Calculated properties

| Formula | Symmetry | Method | Remark | Volume [Å³/atom] | measured |
|---|---|---|---|---|---|
| ZrNb3Ru | R3m | DFT (r2SCAN) | - | 18 | - |
| titanium orthosilicate | P-421m, tetragonal | DFT (r2SCAN) | - | 9 | - |
| MoPd3Rh5 | Imm2 | DFT-PBEsol | - | 14 | - |
| SrCaHgAs2 | Cmc21 | DFT (r2SCAN) | - | 27 | - |
| CoNi3 | Imm2, orthorhombic | PET-OMat-S (machine-learned potential) | - | 11 | - |
| BaInTaO5 | C2/c, monoclinic | MACE-MPA-0+D3(BJ) (machine-learned potential) | - | 16 | - |
| Ca6Sc2N2BiSb3 | C2 | DFT (r2SCAN) | - | 25 | - |
| Mg8Sb3AsN2 | Amm2 | PET-OMAD-S (machine-learned potential) | - | 19 | - |
| K4CdBi2 | R-3m, rhombohedral | PET-MAD-S 1.6 (machine-learned potential) | - | 47 | - |
| Fe2Pd2Ni3Pt3 | P1, triclinic | EAM (force field) | - | 13 | - |
| CdSn5S6 | C2/m, monoclinic | DFT (r2SCAN) | - | 24 | - |
| Be3ZnO4 | I-42m | DFT (r2SCAN) | - | 8 | - |
| Rb2K2CdP2 | R-3m, rhombohedral | DFT-PBEsol | - | 37 | - |
| SrPt2Si | P6222, hexagonal | PET-OMAD-S (machine-learned potential) | - | 20 | - |
| ordered Hg0.5Zn0.5S0.5Te0.5 | Cm, monoclinic | vdW-DF-C09 | - | 27 | - |
| Cr3Pd7 | C2/m, monoclinic | DFT-PBEsol | not the ground state | 14 | - |
| Tl7InTe4 | P3m1 | PET-OMAD-S (machine-learned potential) | - | 33 | - |
| Fe2Ni3Cu | P4/mmm | DFT (r2SCAN) | - | 11 | - |
| Ga6PSb2As3 | P1, triclinic | PBE0-1/3 | - | 24 | - |
| ordered Ba0.5Sr0.5PdTe | Pc, monoclinic | DFT (r2SCAN) | - | 28 | - |
| Zr2Ge | P4/nmm, tetragonal | BEEF-vdW | - | 20 | - |
| K3ScH2F4 | C2/m, monoclinic | PET-MAD-S 1.6 (machine-learned potential) | - | 18 | - |
| Li2ZrCoCu2Al3 | Amm2, orthorhombic | DFT-PBEsol | - | 14 | - |
| CaZrSi2O7 | C2, monoclinic | rigid-ion Morse (force field) | - | 13 | volume = 12.38 Å³/atom (diffraction) |
| La4PSeS2 | I-4m2, tetragonal | DFT (r2SCAN) | - | 27 | - |
| TiNb3Si2 | Fmm2 | DFT (r2SCAN) | - | 16 | - |
| Bi2STeI2 | Pm, monoclinic | rVV10 | - | 37 | - |
| ThZrTiO6 | Cm, monoclinic | SG4 | - | 14 | - |
| IrNi3B2 | C2/m, monoclinic | r2SCAN+rVV10 | - | 10 | - |
| calcium indium oxide | Cmcm, orthorhombic | PBE0-1/3 | - | 12 | - |
| BaAg3In | I4mm, tetragonal | DFT-PBEsol | - | 25 | - |
| TiW5PtAl | Pmm2, orthorhombic | r2SCAN+SOC | - | 16 | - |